First-principles data

compound; space group; functional; result; experimental value
RbGe; P-62m; DFT (r2SCAN); average volume per atom 47.1 Å³ per atom; RbGe (P-43n): volume = 35.92 Å³/atom (296 K, diffraction)
TiNbMoPt; F-43m; SevenNet-l3i5 (machine-learned potential); "G_VRH 40.70 GPa; VRH Young's modulus 115.0 GPa; elastic stiffness c11 250.9 GPa; elastic stiffness c12 201.6 GPa; elastic stiffness c44 56.90 GPa; ν_VRH 0.412"; -
In4SnSb; P4mm; DFT (LDA); formation enthalpy 0.03 eV/atom; -
In2Ga3P3TeSe2; Pmm2; DFT-PBEsol; "density of states within about 0.4 eV of the Fermi energy 0.095 states/eV per atom; maximum zone-centre vibrational frequency of the computational cell 368.0 1/cm; mixing energy relative to In2Ga3P3Se3 and In2Ga3P3Te3 in the Pmm2 structure -6.203 meV atom⁻¹"; -